Task: estimate the PBEsol0 result for tetragonal In2GaN3 [No. 139] (keeping the Sc2GaN3 lattice).
Answer: computed E_gap 2.7 eV

Task: estimate the PBE result for rhombohedral BAlNSb [No. 160] (pressure: 4 GPa).
Answer: average volume per atom 14 A^3/atom

Task: estimate the PBE+D3(BJ) result for orthorhombic NbWMo2S8 [No. 25] (uniaxial strain ε = -1% along [100]).
Answer: unit cell dimension a 3.157 angstrom, lattice parameter b 11.96 angstrom, cell length c 5.543 angstrom, theoretical density 5.754 g/cc, average nearest-neighbor distance 2.406 angstrom and shortest bond length from Nb to its first coordination sphere 2.431 angstrom

Q: What does PBE give for tetragonal lanthanum copper oxysulfide [No. 129] (remark: doubtful)?
A: The static dielectric constant ε0 is 24.

Q: What does PW91 give for LaN [Fm-3m] (on the lattice of TmN)?
A: The DOS near EF (about ±0.2 eV) is 0.366 states/eV per atom.

Task: estimate the PBE result for monoclinic V11CrB8 [No. 10].
Answer: average volume per atom 10 A^3/atom

Q: What does r²SCAN give for hexagonal Ta4V2C3N3 [No. 189] (remark: doubtful: it includes the strain energy of another functional's geometry)?
A: The ΔHf is -0.8 eV atom⁻¹.

Q: What does PBE+D3(BJ) give for cubic La3Sn [No. 221]?
A: The DOS near EF (about ±0.2 eV) is 1.312 states/eV per atom, the arithmetic mean of the Voigt and Reuss shear moduli is 27.14 GPa, the Young's modulus (Voigt–Reuss–Hill average) is 68.35 GPa, the C11 is 72.43 GPa, the C12 is 34.67 GPa and the C44 is 34.62 GPa.

Task: estimate the PET-OMat-S (machine-learned potential) result for trigonal Co2CuAg [No. 156] (remark: without LO-TO splitting).
Answer: top zone-centre optical mode 285 cm⁻¹

Task: estimate the PBEsol result for trigonal Ti2HfCN2 [No. 156] ((11-20)-plane biaxial strain: -4.5%).
Answer: unit cell dimension a 3.002 angstrom, cell length c 7.148 angstrom, theoretical density 9.026 g/cc, average nearest-neighbor distance 2.055 angstrom, shortest bond length from C to its first coordination sphere 2.057 angstrom and distance from C to its farthest first-shell neighbor 2.196 angstrom

Task: estimate the PBEsol result for orthorhombic ordered In0.5Ga0.5N [No. 31].
Answer: computed E_gap 0.3 eV
Measurements on In0.5Ga0.5N (alloy, wurtzite, P63mc) find a band gap of 1.75 eV (film, 295 K, optical absorption).

Q: What does PBEsol give for orthorhombic PdNiSn2 [No. 26]?
A: The ΔHf is -0.4 eV atom⁻¹.